- red bronze KMo3O9: r2SCAN+rVV10 density 4.55 g/cm³, energy above competing phases 11 meV/atom, cohesive energy 5.62 eV/atom
- Cu3 Hf1 Mg4 O12 [Im-3, no. 204]: r2SCAN density 5.52 g/cm³, energy above competing phases 296 meV/atom, cohesive energy 4.65 eV/atom
- Cl1 Fe2 Sb1 Se4 [C2/c, no. 15]: r2SCAN+rVV10 computed least direct gap 0.89 eV
- O1 V1 [Pm-3m, no. 221]: PBE energy of formation -1.99 eV/atom; vs lab value: O1 V1 (face-centred cubic, Fm-3m): formation enthalpy -2.238 eV/atom (298 K)
- F6 Gd1 Rb3 [P21/c, no. 14]: PBE largest atomic moment 6.79 μB, magnetisation 0.37 T, lead of parallel spins over the best other order 0.0 meV per magnetic atom
- F6 Mg1 Pd1 [R-3, no. 148]: r2SCAN+rVV10 energy of formation -2.39 eV/atom
- Ge1 O6 Sr2 Ti1 [Fm-3m, no. 225]: G0W0@r2SCAN least direct gap by G0W0 from r2SCAN 4.84 eV, excess of the least direct gap over the band gap by G0W0 from r2SCAN 0.00 eV
- Ac1 P2 Rh2 [I4/mmm, no. 139]: r2SCAN energy of formation -1.15 eV/atom
- O1 Sn1 [P63/m, no. 176]: PBE volume 21.6 Å³/atom; vs lab value: O1 Sn1 (P4/nmm): volume 18.13 Å³/atom (296 K, diffraction)
- K2 Mo3 O10 [C2/c, no. 15]: r2SCAN energy of formation -2.21 eV/atom
- La2 Mn2 O10 Sr5 [I4/mmm, no. 139]: r2SCAN+U density 5.50 g/cm³, energy above competing phases 102 meV/atom, states at Fermi level 0.05 per eV per atom
- Co1 Cs1 I4 Na1 [I-4, no. 82]: HSE06 largest atomic moment 2.63 μB, magnetisation 0.10 T, lead of parallel spins over the best other order 0.0 meV per magnetic atom
- Ba1 Br1 I1 [P-62m, no. 189]: HSE06 computed band gap 4.35 eV; vs lab value: Ba1 Br1 I1 (Pnma): optical gap 5.35 eV (exciton peak in VUV luminescence excitation spectrum)
- TiCu2P2 [P-3m1]: r2SCAN energy of formation -0.60 eV/atom
- B6 Ca1 Ta2 [P6/mmm, no. 191]: PBE bulk modulus 218 GPa
- Ir2 Mn1 Ti1 [Fm-3m, no. 225]: r2SCAN energy of formation -0.78 eV/atom
- Cs3CoO3(O2) [P-1]: r2SCAN+U energy of formation -1.25 eV/atom
- Ba2 Cr1 O6 Ru1 [P63mc, no. 186], transition: Curie: r2SCAN+U fit to orders, mean field mean-field Curie temperature by the fit to orders 986 K
- Al1 Li1 Mg2 Se4 [Pmn21, no. 31]: r2SCANh energy of formation -1.41 eV/atom
- Ag1 Cl6 Cs2 Mn1 [I4/mmm, no. 139]: r2SCAN+U largest atomic moment 4.17 μB, magnetisation 0.17 T, size of the spin polarisation at Fermi level 100 %, lead of parallel spins over the best other order 48 meV per magnetic atom
- Sc2ZrS5 [C2/m]: r2SCAN+D3 energy of formation -2.04 eV/atom
- Fe3 Ge2 Mn2 [R3m, no. 160]: PBE density 8.02 g/cm³, energy above competing phases 47 meV/atom, cohesive energy 4.35 eV/atom, states at Fermi level 0.56 per eV per atom
- M-type LuTaO4 [C2/c]: HSE06 computed least direct gap 5.90 eV
- Mg(ClO4)2·4H2O [C2/m, no. 12]: DD-r2SCANH computed band gap 10.68 eV